compound  symmetry  system  method  remark  result  measured
B5N4Sb  I-4m2, tetragonal  -  SCAN  -  density of states N(E) averaged over approximately E_F ± 0.2 eV 0.113 states/eV per atom  -
Zr2CuAs4  P-4m2, tetragonal  -  HSE12s+SOC  -  density of states N(E) averaged over approximately E_F ± 0.2 eV 0.159 states/eV per atom  -
Mo2Ag2Cu  I4mm, tetragonal  -  r2SCAN  -  density of states N(E) averaged over approximately E_F ± 0.2 eV 0.653 states/eV per atom  -
ZrNbP  I4/mmm, tetragonal  -  optB88-vdW  -  density of states N(E) averaged over approximately E_F ± 0.2 eV 0.545 states/eV per atom  -
HfNbGe2  Imm2, orthorhombic  on the lattice of HfMoGe2  WC  -  density of states N(E) averaged over approximately E_F ± 0.2 eV 0.873 states/eV per atom; mean Fermi velocity ⟨v_F⟩ 2.273 10⁵ m/s  -
Co2FeSi  Fm-3m, cubic  +1.5% biaxial strain in the (001) plane  HSE06  -  density of states N(E) averaged over approximately E_F ± 0.2 eV 0.117 states/eV per atom; spin polarization near E_F 100 %; highest spin magnetic moment among all atomic sites 3.318 μB; elastic strain energy 5.661 meV/atom; mean biaxial stress (tension positive) 5.151 GPa  unstrained Co2FeSi (L2_1 full Heusler, Fm-3m): ordered moment = 2.6 μB (for Fe, 300 K, XMCD at L2)
Sc3Zr  P-6m2, hexagonal  -  HISS+SOC  -  density of states N(E) averaged over approximately E_F ± 0.2 eV 1.390 states/eV per atom; mean Fermi velocity ⟨v_F⟩ 2.214 10⁵ m/s  -
Pt5Au  P-62m, hexagonal  on the lattice of Pt5Cu  r2SCAN  -  density of states N(E) averaged over approximately E_F ± 0.2 eV 1.552 states/eV per atom; Drude plasma energy ħω_p averaged over directions 6.073 eV; intraband plasma energy for polarisation parallel to the c axis 5.552 eV; ρ_0λ averaged over transport directions 5.695 10⁻¹⁶ Ω m²; in-plane ρ_0 × λ (⊥ c) 5.469 10⁻¹⁶ Ω m²; ρλ along the c-axis 6.207 10⁻¹⁶ Ω m²  -
ZrFeNiSi2  I-4m2, tetragonal  -  optPBE-vdW  -  density of states N(E) averaged over approximately E_F ± 0.2 eV 0.625 states/eV per atom; Hill shear modulus 96.76 GPa; modulus of elasticity (Hill average) 244.8 GPa; C11 278.3 GPa; C12 116.9 GPa; C13 119.1 GPa  -
Y3ZnCu2  P4/mmm, tetragonal  -  LDA (VWN)  -  density of states N(E) averaged over approximately E_F ± 0.2 eV 0.726 states/eV per atom  -
Ba2HgIn  Fm-3m, cubic  -  r2SCAN+D4  -  density of states N(E) averaged over approximately E_F ± 0.2 eV 0.808 states/eV per atom; mean Fermi velocity ⟨v_F⟩ 4.597 10⁵ m/s  -
PbSi3  Fmm2  -  r2SCAN  -  density of states N(E) averaged over approximately E_F ± 0.2 eV 0.040 states/eV per atom; Hill shear modulus 34.68 GPa; modulus of elasticity (Hill average) 87.91 GPa; ν_H 0.268; polycrystalline longitudinal elastic wave velocity v_l 4.818 km/s; transverse sound velocity v_t of the polycrystalline aggregate 2.714 km/s  -
Na2Pd3  Immm  -  rev-vdW-DF2+U  -  density of states N(E) averaged over approximately E_F ± 0.2 eV 0.524 states/eV per atom  -
SnSbSe  Pmn2_1, orthorhombic  -  rev-vdW-DF2  -  density of states N(E) averaged over approximately E_F ± 0.2 eV 0.448 states/eV per atom  -
orthorhombic RuB2  -  +1% biaxial strain in the (010) plane  MGGAC  -  density of states N(E) averaged over approximately E_F ± 0.2 eV 0.189 states/eV per atom  -
Ti2HfZn  I4/mmm, tetragonal  -  vdW-DF2  -  density of states N(E) averaged over approximately E_F ± 0.2 eV 1.057 states/eV per atom; mean Fermi velocity ⟨v_F⟩ 2.061 10⁵ m/s  -
BaCoIn3  Pm-3m, cubic  -  AM05  doubtful  density of states N(E) averaged over approximately E_F ± 0.2 eV 0.555 states/eV per atom  -
GaB3N3As  R3m  -  r2SCAN  -  density of states N(E) averaged over approximately E_F ± 0.2 eV 0.059 states/eV per atom  -
Ba2Ag  I4/mmm, tetragonal  -  WC  -  density of states N(E) averaged over approximately E_F ± 0.2 eV 1.058 states/eV per atom; mean Fermi velocity ⟨v_F⟩ 3.619 10⁵ m/s  -
delta-WN  -  +2% biaxial strain in the (10-10) plane  HSE06  -  density of states N(E) averaged over approximately E_F ± 0.2 eV 0.451 states/eV per atom; mean Fermi velocity ⟨v_F⟩ 8.121 10⁵ m/s; elastic strain energy 20.97 meV/atom; mean biaxial stress (tension positive) 15.94 GPa  -
HgBiAs  R3m  on the lattice of HgSbAs  TASK  -  density of states N(E) averaged over approximately E_F ± 0.2 eV 0.231 states/eV per atom; mean Fermi velocity ⟨v_F⟩ 8.127 10⁵ m/s  -
Ba2IrCu  R3m  +0.75% biaxial strain in the (0001) plane  PBEsol  -  density of states N(E) averaged over approximately E_F ± 0.2 eV 0.453 states/eV per atom; elastic strain energy 1.153 meV/atom; mean biaxial stress (tension positive) 0.740 GPa  -
EuMoCoP2  I-4m2  on the lattice of EuFeCoP2  LDA+U  -  density of states N(E) averaged over approximately E_F ± 0.2 eV 0.920 states/eV per atom; spin polarization near E_F 6.69 %; highest spin magnetic moment among all atomic sites 6.689 μB  -
YIrAl2  Cmcm, orthorhombic  -  LDA  -  density of states N(E) averaged over approximately E_F ± 0.2 eV 0.633 states/eV per atom  -